Calculated properties

| Formula | Space group | System | Method | Calculated bandgap energy [eV] | experiment |
|---|---|---|---|---|---|
| ordered CdSnS1.5Te0.5 | Amm2, orthorhombic | - | HSE06 hybrid DFT | 0.00 | - |
| NaBeN | P6_3/mmc, hexagonal | - | DD-RSH-CAM | 3.00 | - |
| In3Al2As5 | R3m | +4.5% uniaxial strain along [0001], other dimensions held | r2SCAN50 | 2.86 | - |
| Ag2In | Fd-3m, cubic | - | HSE06 hybrid DFT | 0.00 | - |
| RhPd2Sn | P4/mmm, tetragonal | lattice fixed to that of RhNi2Sn | r2SCAN+rVV10 | 0.00 | - |
| ZnTiN2 | I-42d, tetragonal | - | WC | 1.67 | - |
| Zr2SiGeO8 | I-4m2 | - | ωB97X | 11.81 | - |
| Ca6Ge2O | Fm-3m, cubic | - | r2SCAN meta-GGA | 0.55 | - |
| Mg2ZnO3 | Cmcm | - | DFT (PBEsol) | 1.99 | - |
| TaNi2Ga | Fm-3m | - | TPSS | 0.00 | - |
| Na3In2GaO6 | P-31m, trigonal | uniaxially strained by -2% along [0001] | evGW0@r2SCAN | 4.38 | - |
| Ag3AuSe2 | R32 | +2% uniaxial strain along [11-20], other dimensions held | r2SCAN+SOC | 0.17 | unstrained Ag3AuSe2 (I4132): band gap 0.9 eV (powder, diffuse reflectance) |
| ordered Mg0.125Hg0.875S0.125Se0.875 | P3m1, trigonal | - | EV93 | 0.00 | - |
| AgCdGaTe3 | P1, triclinic | - | HSE06 hybrid DFT | 0.72 | - |
| Cu2CdSiSSe3 | Cm | -0.8% uniaxial strain along [100] | r2SCAN meta-GGA | 0.93 | - |
| Hf2ZrMoSi2 | Fmm2, orthorhombic | - | HSE06 hybrid DFT | 0.00 | - |
| MgYNO | P4/mmm | - | HSE06 hybrid DFT | 2.22 | - |
| Ta2Pt2In | I4/mmm, tetragonal | - | vdW-DF-cx | 0.00 | - |
| TiNbZn6 | P4/mmm | - | HSE06 hybrid DFT | 0.00 | - |
| LaAuGa6 | P4/mmm, tetragonal | (100) biaxial strain, ε∥ = +2%, ε⊥ = 0 | DFT (PBEsol) | 0.00 | - |
| HfZrCN | I4_1md, tetragonal | - | optB88-vdW | 0.00 | - |
| Hf2RhNi | P4/mmm | - | HSE06 hybrid DFT | 0.00 | - |
| Ta3B4 | Immm, orthorhombic | - | HSE12 | 0.00 | - |
| Ba2GeSe4 | Ama2, orthorhombic | (001) biaxial strain, ε∥ = -2.4%, ε⊥ = 0 | WC | 1.72 | - |